Mg2AsBiO6 (R3) was studied in PBEsol (remark: without LO-TO splitting), where its ω_max(Γ) equals 669 cm-1.

TaW2Ag (Fm-3m) was studied in EAM (force field) (remark: without LO-TO splitting), where its ω_max(Γ) equals 184 cm-1.

Ag4MoTe4 (I-42m) was studied in PET-OMat-S (machine-learned potential) (remark: without LO-TO splitting), where its ω_max(Γ) equals 192 cm-1.

Mg4Sb2S (I4/mmm) was studied in PET-MAD-S 1.6 (machine-learned potential) (remark: without LO-TO splitting), where its ω_max(Γ) equals 450 cm-1.

Co2Al2Sn (P-3m1) was studied in PET-OMat-S (machine-learned potential) (remark: without LO-TO splitting), where its ω_max(Γ) equals 357 cm-1.

Within HSE06+D3(BJ), chloranil (C6Cl4O2) (at 1.5 GPa) (remark: without LO-TO splitting) is found to have an ω_max(Γ) of 1784 cm-1. Experiment gives C6Cl4O2 (P21/c) at ambient pressure a highest zone-centre phonon of 1690 cm⁻¹ (powder, FTIR absorption).

Ta2V2HfCr7Mo4 (I-42m) was studied in SevenNet-l3i5 (machine-learned potential) (remark: without LO-TO splitting), where its ω_max(Γ) equals 289 cm-1.

C6H15Cl3CuN2O (Pna2_1) (at 1 GPa) was studied in CHGNet 0.3.0+D3(BJ) (machine-learned potential) (remark: without LO-TO splitting), where its ω_max(Γ) equals 3253 cm-1.

Fe2CoPtNi2 (P4mm) was studied in LDA (remark: without LO-TO splitting), where its ω_max(Γ) equals 291 cm-1.

MnCo3Al2 (P-3m1) was studied in PET-OMat-S (machine-learned potential) (remark: without LO-TO splitting), where its ω_max(Γ) equals 357 cm-1.

Within MACE-MPA-0 (machine-learned potential), CaPbTeO6 (P312) (remark: without LO-TO splitting) is found to have an ω_max(Γ) of 629 cm-1.

ordered Rb1.5Na0.5S (P-4m2) was studied in PBEsol (remark: without LO-TO splitting), where its ω_max(Γ) equals 186 cm-1.

Within Stillinger-Weber (force field), Cd3Zn4Te7 (Cm) (remark: without LO-TO splitting) is found to have an ω_max(Γ) of 269 cm-1.

ordered Cd0.8Hg0.2Se0.2Te0.8 (I4mm) was studied in PET-OMAD-S (machine-learned potential) (remark: without LO-TO splitting), where its ω_max(Γ) equals 144 cm-1.

NbCr4Al3 (P4/mmm) was studied in MACE-MPA-0 (machine-learned potential) (remark: without LO-TO splitting), where its ω_max(Γ) equals 297 cm-1.

Tl2RuCl2Br4 (C2/m) was studied in SevenNet-l3i5 (machine-learned potential) (remark: without LO-TO splitting), where its ω_max(Γ) equals 317 cm-1.